First-principles data

ordered AlSb0.75As0.25 (space group Amm2) by DFT (PBE) → lowest zone-centre optic mode frequency (negative when imaginary) 51.07 cm-1
ordered In0.4Ga0.6Sb0.2As0.8 (space group R3m) by SevenNet-l3i5+D3(BJ) (machine-learned potential) → lowest zone-centre optic mode frequency (negative when imaginary) 27.37 cm-1
SnNi2Au (space group Fm-3m) by SevenNet-l3i5 (machine-learned potential) → lowest zone-centre optic mode frequency (negative when imaginary) 102.0 cm-1
MgZnO2 (space group P3m1), +1% biaxial strain in the (0001) plane by DFT (LDA) → lowest zone-centre optic mode frequency (negative when imaginary) 138.3 cm-1, mean electronic dielectric constant ε∞ 3.736
fluorite CdF2 (space group Fm-3m), -2.4% biaxial strain in the (001) plane by DFT (PBEsol) → lowest zone-centre optic mode frequency (negative when imaginary) 229.7 cm-1, mean electronic dielectric constant ε∞ 2.913, direction-averaged n(0) 1.707, optical anisotropy Δn (ne − no) 0.018; vs experimental value: unstrained CdF2 (C1 (fluorite), Fm-3m): refractive index 1.56 (at 589 nm); unstrained CdF2 (fluorite, Fm-3m): electronic permittivity 2.4
Sc2Ge2S5 (space group P-3m1) by DFT (LDA) → lowest zone-centre optic mode frequency (negative when imaginary) 35.46 cm-1
In3GaTe2Se2 (space group P3m1) by r2SCAN+rVV10 → lowest zone-centre optic mode frequency (negative when imaginary) 17.15 cm-1
MgAgP (space group Pnma), +3% biaxial strain in the (001) plane, other dimensions held by CHGNet 0.3.0+D3(BJ) (machine-learned potential) → lowest zone-centre optic mode frequency (negative when imaginary) 11.98 cm-1
PtSe, isolated sheet by rev-vdW-DF2 → lowest zone-centre optic mode frequency (negative when imaginary) 106.5 cm-1
Ga2SiTe (space group P3m1), biaxial ε∥ = -1%, (0001) plane by PBE+D3(BJ) → lowest zone-centre optic mode frequency (negative when imaginary) 41.69 cm-1
ordered Sc0.25Al0.25Ga0.5N (space group Pm) by DFT (PBE) → lowest zone-centre optic mode frequency (negative when imaginary) 141.2 cm-1, mean electronic dielectric constant ε∞ 5.896
NiPdCoMn (space group Pmmm) by PET-OMat-S (machine-learned potential) → lowest zone-centre optic mode frequency (negative when imaginary) 143.2 cm-1
anatase HfO2 (space group I41/amd) by DFT (PBE) → lowest zone-centre optic mode frequency (negative when imaginary) 114.0 cm-1, mean electronic dielectric constant ε∞ 4.080, direction-averaged n(0) 2.020, optical anisotropy Δn (ne − no) -0.022; vs experimental value: HfO2 (phase not stated): electronic permittivity 4 (refractive index squared), refractive index 1.95 (infrared)
bismuth iodide (BiI3) (space group P-31m) by PBE+D3(BJ) → lowest zone-centre optic mode frequency (negative when imaginary) 34.02 cm-1, mean electronic dielectric constant ε∞ 6.823, direction-averaged n(0) 2.612, optical anisotropy Δn (ne − no) -0.335; vs experimental value: BiI3 (R-3): electronic permittivity 7.1 (in the basal plane), refractive index 3.13 (single crystal, at 1000 nm), size of the birefringence 0.22 (single crystal, at 1200 nm, 295 K, uniaxial negative)
Pt3PdGeSi (space group Pmma) by MACE-MPA-0 (machine-learned potential) → lowest zone-centre optic mode frequency (negative when imaginary) -99.47 cm-1
silicon dioxide (SiO2) (space group I41/amd), under uniaxial strain of -2.4% in the [100] direction, other dimensions fixed by DFT (PBE) → lowest zone-centre optic mode frequency (negative when imaginary) 334.1 cm-1
Be2Ge (space group Fm-3m), +2.25% biaxial strain in the (110) plane, other dimensions held by DFT (PBEsol) → lowest zone-centre optic mode frequency (negative when imaginary) 329.0 cm-1
trigonal Te (space group P3221) by DFT (r2SCAN) → lowest zone-centre optic mode frequency (negative when imaginary) 82.29 cm-1
ordered Sc0.25Ga0.75N (space group Pm-3m) by SevenNet-l3i5 (machine-learned potential) → lowest zone-centre optic mode frequency (negative when imaginary) -32.17 cm-1
indium(III) antimonide (InSb) (space group Pa-3) by DFT (PBEsol) → lowest zone-centre optic mode frequency (negative when imaginary) 35.71 cm-1
GaIn2P3 (space group I-4m2), biaxial ε∥ = -3%, (110) plane by DFT (PBEsol) → lowest zone-centre optic mode frequency (negative when imaginary) 58.22 cm-1
ordered Sn0.2Ge0.8Se (space group Cm) by MACE-MPA-0 (machine-learned potential) → lowest zone-centre optic mode frequency (negative when imaginary) 44.34 cm-1
AlSc2N3 (space group Immm) by PET-OMat-S (machine-learned potential) → lowest zone-centre optic mode frequency (negative when imaginary) 24.72 cm-1
GeAs2S2Te2 (space group I-4m2) by PET-OMat-S (machine-learned potential) → lowest zone-centre optic mode frequency (negative when imaginary) -223.4 cm-1
hcp Pd (space group P63/mmc), +4.5% shear strain between [1-100] and [0001] by GFN1-xTB (tight binding) → lowest zone-centre optic mode frequency (negative when imaginary) 57.24 cm-1
α-aluminium hydride, 4.5 GPa by PW91 → lowest zone-centre optic mode frequency (negative when imaginary) 303.7 cm-1
ordered Ba0.5Sr0.5TiO3 (space group R3m), (0001) in-plane biaxial strain of +2%, no out-of-plane cell relaxation by DFT (PBEsol) → lowest zone-centre optic mode frequency (negative when imaginary) 78.61 cm-1, mean electronic dielectric constant ε∞ 5.878, direction-averaged n(0) 2.424, optical anisotropy Δn (ne − no) -0.111; vs experimental value: Ba0.5Sr0.5TiO3 (alloy, Pm-3m): electronic permittivity 5.37 (298 K, square of refractive index, film deposited at 0% OMR, refractive index squared), refractive index 2.37 (film, at 600 nm, 298 K)
ordered Sr0.5Ca0.5O (space group Pnma) by rigid-ion Morse (force field) → lowest zone-centre optic mode frequency (negative when imaginary) 36.41 cm-1
SnSe2, sheet, +6% biaxial strain in its plane by DFT (PBE) → lowest zone-centre optic mode frequency (negative when imaginary) 102.9 cm-1
FeMnTa2 (space group P4/mmm) by MACE-MPA-0 (machine-learned potential) → lowest zone-centre optic mode frequency (negative when imaginary) 97.44 cm-1
Al2BiLaO6 (space group Fm-3m) by SevenNet-l3i5 (machine-learned potential) → lowest zone-centre optic mode frequency (negative when imaginary) -197.6 cm-1
VLi7O6 (space group R3) by PET-OMat-S (machine-learned potential) → lowest zone-centre optic mode frequency (negative when imaginary) 177.2 cm-1